Q: What does r2SCAN give for NbGe2 in I4/mmm (no spin)?
A: The volume per atom is 16 Å3/atom.

Q: What does HSE06 give for AuCuAgNaS$_{2}$ in I$\bar{4}$m2, No. 119?
A: The theoretical E$_{g}$^dir is 2.32 eV and the mass density is 6.27 g cm⁻³.

Q: What does r²SCAN+rVV10 give for BiCu$_{2}$V in I4/mmm, No. 139?
A: The site magnetic moment (max.) is 2.66 μB, the net magnetization is 0.00 T, the abs((N_↑ − N_↓)/(N_↑ + N_↓)) at E$_{F}$ is 0.00 % and the lowest energy among non-FM spin configurations, referenced to FM is -24 meV per magnetic atom.

Task: estimate the r²SCAN+U result for LiCoMnO4 in P4122.
Answer: bulk modulus B$_{0}$ 159 GPa

Q: What does r2SCAN give for FeNi3 in P63/mmc?
A: The volume per atom is 11 Å3/atom.
Experimentally, FeNi3 (Pm-3m) has a volume of 11.14 Å³/atom (diffraction).

Q: What does r²SCAN+rVV10 give for PtC in P1, No. 1?
A: The volume per atom is 12 Å3/atom.

Task: estimate the r2SCAN result for Ti$_{11}$BiN$_{11}$ in P4/nmm, No. 129.
Answer: shear modulus 101 GPa and Young's modulus (Y) 244 GPa

Q: What does r2SCAN give for NaAlHfSe4 in C2/m?
A: The shear modulus is 16 GPa and the Young's modulus (Y) is 41 GPa.

Q: What does r²SCAN+rVV10 give for RhYLa$_{2}$O$_{6}$ in C2/c, No. 15?
A: The formation energy from the elements is -3.1 eV atom⁻¹.

Task: estimate the r²SCAN+rVV10 result for TeS$_{2}$ in P$\bar{3}$m1, No. 164.
Answer: bulk modulus B$_{0}$ 32 GPa

Q: What does r2SCAN give for CaSr$_{3}$H$_{6}$F$_{2}$ in F$\bar{4}$3m, No. 216?
A: The magnetic moment per atom is 0.0 μ_B/atom.

Task: estimate the r²SCAN+rVV10 result for In$_{2}$Se$_{3}$ in R3m, No. 160.
Answer: volume per atom 27 Å3/atom
As measured, it has a volume of 27.25 Å³/atom (diffraction).